{"formula": "CsCl-type RuTi", "xc": "PBE", "unit-cell parameter a [angstrom]": 3.081, "theoretical density [g/cm3]": 8.459, "mean nearest-neighbour (NN) spacing [angstrom]": 2.668, "smallest interatomic separation [angstrom]": 2.668, "lab value": "a = 3.07 Å (B2)"}
{"formula": "zhangpeishanite (BaFCl)", "case": "neutral vacant Ba site, 24-atom supercell", "xc": "PBE", "total magnetic moment per cell [Bohr magnetons]": 2, "maximum local spin moment [Bohr magnetons]": 0.142}
{"formula": "C54 TiSi2(001)", "case": "d_slab = 8.6 Å", "xc": "PET-OMat-S (machine-learned potential)", "surface energy per unit area [J/m²]": 1.70}
{"formula": "SnSSe", "sg": "P3m1, #156", "case": "ultrathin sheet, 2L", "xc": "LDA", "remark": "doubtful", "conduction band minimum below the vacuum level [eV]": 5.72}
{"formula": "CuCrS2(11-20)", "sg": "R3m, #160", "case": "d_slab = 5.3 Å", "xc": "PBE", "computed E_gap [eV]": 0.00, "lab value": "CuCrS2 (R3m): band gap = 0.83 eV (nanostructure, UV-vis-NIR absorption)"}
{"formula": "Ga3As2Sb", "sg": "Imm2", "case": "(010) surface, 18.5 Å film", "xc": "HSE06@PBE", "computed E_gap [eV]": 1.10}
{"formula": "Ta3B4", "sg": "Immm, #71", "case": "neutral vacant Ta site (7-fold site), supercell of 35 atoms, under boron-rich conditions", "xc": "MS2", "remark": "doubtful: it includes the strain energy of another functional's geometry", "defect formation energy [eV]": 1.50}
{"formula": "YSc2N3", "sg": "P-3m1", "xc": "SevenNet-0 (machine-learned potential)", "bulk modulus [GPa]": 190}
{"formula": "Na9CdAg17", "sg": "P-62m, #189", "xc": "LDA", "electronic DOS in a window of about ±0.4 eV centered on the Fermi energy [states/eV per atom]": 0.266}
{"formula": "In8O11N", "sg": "P1, #1", "case": "short dopant–dopant distance", "xc": "LDA", "remark": "doubtful: the cells may differ in a second way, such as a distortion that only some of them made, so their differences needn't come from the stated change", "computed occupied-unoccupied gap [eV]": 0.134}
{"formula": "InGaPAs", "case": "(11-20) film, about 8 Å thick (on the ordered crystal's own axes), with Sb for the outermost As", "xc": "HSE06@PBE", "IP [eV]": 5.33}
{"formula": "chalcopyrite AgInSe2", "sg": "I-42d, #122", "xc": "PET-OMAD-S (machine-learned potential)", "volume per atom [Å³ per atom]": 27.3, "lab value": "volume = 27.00 Å³/atom (diffraction)"}
{"formula": "Cd2Zn3S4Se", "sg": "R3m", "case": "(11-20) surface, 8.0 Å film", "xc": "LDA", "conduction band minimum below the vacuum level [eV]": 4.27}
{"formula": "ScCdInO4", "sg": "R3m, #160", "xc": "PET-MAD-S 1.6+D3(BJ) (machine-learned potential)", "volume per atom [Å³ per atom]": 13.6}
{"formula": "ZrTiSi2", "sg": "Pmn21", "xc": "PBEsol", "electronic DOS in a window of about ±0.4 eV centered on the Fermi energy [states/eV per atom]": 0.368}
{"formula": "TaGeSi(010)", "sg": "Fdd2, #43", "case": "d_slab = 8.7 Å", "xc": "LDA", "mean nearest-neighbour (NN) spacing [angstrom]": 2.571, "height difference between the highest and lowest nuclei in the film [angstrom]": 6.992, "smallest interatomic separation [angstrom]": 2.499}
{"formula": "Cd2SSe(11-20)", "sg": "P3m1, #156", "case": "d_slab = 6.4 Å", "xc": "PBEsol+D3(BJ)", "remark": "doubtful: it includes the strain energy of another functional's geometry", "surface energy per unit area [J/m²]": 0.55}
{"formula": "CoNi3Al4", "sg": "Im-3m, #229", "case": "Al-site Sn, 1/16 substitution", "xc": "r2SCAN", "electronic DOS in a window of about ±0.4 eV centered on the Fermi energy [states/eV per atom]": 0.363, "DOS spin polarization near EF [%]": -12.61, "total magnetic moment per cell [Bohr magnetons]": 6.133, "maximum local spin moment [Bohr magnetons]": 1.222}
{"formula": "CaZn3O4(010)", "sg": "Amm2, #38", "case": "d_slab = 7.8 Å", "xc": "WC", "remark": "doubtful: the cell's symmetry or starting geometry may have kept it from a lower structure", "surface energy per unit area [J/m²]": 2.55}
{"formula": "AlFe2Si", "sg": "Fm-3m", "case": "(110) surface, 7.9 Å film", "xc": "PBE", "remark": "doubtful", "computed E_gap [eV]": 0.00}
{"formula": "CsSnI2Br perovskite", "sg": "P4/mmm, #123", "xc": "rSCAN", "hole effective mass mh* harmonically averaged over directions [m_e]": 0.051}
{"formula": "ScAl3O6", "sg": "P-3m1", "case": "(10-10) surface, 8.2 Å film", "xc": "PBE", "conduction band minimum below the vacuum level [eV]": 3.11}
{"formula": "ScGaYAlN4", "sg": "Pm", "xc": "r2SCAN", "highest Γ-point phonon frequency of the simulation cell [cm-1]": 763.2, "alloy formation enthalpy from the Pm parent compounds ScGaAl2N4 and ScGaY2N4 [meV per atom]": 7.873}
{"formula": "Bi2OS2", "case": "neutral O vacancy in a sheet, 20-atom cell, from the pure elements", "xc": "MACE-MPA-0 (machine-learned potential)", "defect formation energy [eV]": 3.30}